{"compound": "WMo3C4", "space_group": "P-6m2", "method": "r2SCAN+D3(BJ)-ATM", "atomic volume [Å^3/atom]": 10}
{"compound": "defect chalcopyrite zinc indium selenide", "method": "GGA-PBEsol", "atomic volume [Å^3/atom]": 26, "expt.": "volume = 26.60 Å³/atom (diffraction)"}
{"compound": "Ag4NiAu", "space_group": "P4/mmm", "method": "r²SCAN", "atomic volume [Å^3/atom]": 16}
{"compound": "tetragonal TaPt6Al", "space_group": "P4/mmm", "method": "HSE06", "atomic volume [Å^3/atom]": 15}
{"compound": "rhombohedral barium hexafluoroplumbate", "space_group": "R-3m", "method": "GGA-PBEsol", "atomic volume [Å^3/atom]": 16, "expt.": "volume = 15.08 Å³/atom (diffraction)"}
{"compound": "CaYZn4", "space_group": "F-43m", "method": "N12", "atomic volume [Å^3/atom]": 19}
{"compound": "CdSnAsBi", "space_group": "I212121", "method": "GGA-PBEsol", "atomic volume [Å^3/atom]": 32}
{"compound": "ZrAuZn2", "space_group": "Fm-3m", "method": "MACE-MPA-0 (machine-learned potential)", "atomic volume [Å^3/atom]": 17}
{"compound": "tetragonal BaCuGe3", "space_group": "I4mm", "method": "HSE12s", "atomic volume [Å^3/atom]": 21}
{"compound": "tetragonal SrCa3Zn2", "space_group": "P4mm", "method": "r²SCAN", "atomic volume [Å^3/atom]": 32}
{"compound": "KAsF6", "space_group": "R-3", "method": "r²SCAN", "atomic volume [Å^3/atom]": 14, "expt.": "volume = 14.17 Å³/atom (291 K, diffraction)"}
{"compound": "tetragonal Ni2CuIn", "space_group": "I4/mmm", "method": "N12", "atomic volume [Å^3/atom]": 13}
{"compound": "2H-silicon carbide", "method": "vdW-DF2", "atomic volume [Å^3/atom]": 11, "expt.": "volume = 10.34 Å³/atom (diffraction)"}
{"compound": "monoclinic Sc4Pb3Ge", "space_group": "Cm", "method": "GGA-PBEsol", "atomic volume [Å^3/atom]": 23}
{"compound": "NaGaSTe", "space_group": "Cc", "method": "r²SCAN", "atomic volume [Å^3/atom]": 28}
{"compound": "orthorhombic Ba2Cu3S5", "space_group": "Cmmm", "system": "+2% (001) biaxial strain", "method": "HISS", "remark": "doubtful: it relaxed to a cell whose proportions differ from the given one's by over 8%", "atomic volume [Å^3/atom]": 26}
{"compound": "trigonal SnSi3", "space_group": "P-3m1", "system": "external pressure of 1.5 GPa", "method": "GGA-PBEsol", "atomic volume [Å^3/atom]": 23}
{"compound": "orthorhombic Ta5Mo", "space_group": "Cmmm", "method": "PET-MAD-S 1.6 (machine-learned potential)", "atomic volume [Å^3/atom]": 18}
{"compound": "orthorhombic HfSi2GeSe8", "space_group": "Cmm2", "method": "MACE-MPA-0 (machine-learned potential)", "atomic volume [Å^3/atom]": 24}
{"compound": "monoclinic Y6AsPS4", "space_group": "C2/m", "method": "GGA-PBEsol", "atomic volume [Å^3/atom]": 21}
{"compound": "tetragonal HfPS", "space_group": "P4/nmm", "method": "SG4", "atomic volume [Å^3/atom]": 16}
{"compound": "tetragonal SrRhGe3", "space_group": "I4mm", "system": "external pressure of 10 GPa", "method": "GGA-PBEsol", "atomic volume [Å^3/atom]": 18}
{"compound": "SbNS2Cl6", "space_group": "Immm", "system": "at 2 GPa", "method": "PET-OMat-S+D3(BJ) (machine-learned potential)", "atomic volume [Å^3/atom]": 23, "expt.": "SbNS2Cl6 (Immm) at ambient pressure: volume = 26.22 Å³/atom (diffraction)"}
{"compound": "rhombohedral lead metastannate", "space_group": "R-3", "system": "external pressure of 9 GPa", "method": "MS0", "atomic volume [Å^3/atom]": 15, "expt.": "PbSnO3 (Fd-3m) at ambient pressure: volume = 15.39 Å³/atom (diffraction)"}
{"compound": "rhombohedral WTi2MoC4", "space_group": "R3m", "method": "GGA-PBEsol", "atomic volume [Å^3/atom]": 10}
{"compound": "tetragonal YPd2P2", "space_group": "P4/mmm", "method": "r²SCAN", "atomic volume [Å^3/atom]": 17}
{"compound": "tetragonal ZrNbTa2Ge2", "space_group": "P4mm", "method": "TM", "atomic volume [Å^3/atom]": 18}
{"compound": "rhombohedral CaIn2PbBr6", "space_group": "R3", "method": "GGA-PBEsol", "atomic volume [Å^3/atom]": 36}
{"compound": "RbAlTe2", "space_group": "C2/c", "method": "GGA-PBEsol", "atomic volume [Å^3/atom]": 37}
{"compound": "tetragonal Y4AsS3", "space_group": "I4/mmm", "method": "PET-MAD-S 1.6 (machine-learned potential)", "atomic volume [Å^3/atom]": 22}
{"compound": "trigonal Hf2ZrS4Se2", "space_group": "P3m1", "method": "HSE06+D3(BJ)", "atomic volume [Å^3/atom]": 22}
{"compound": "NbPt", "space_group": "Pmma", "system": "-0.8% uniaxial strain along [001]", "method": "SevenNet-0 (machine-learned potential)", "atomic volume [Å^3/atom]": 17}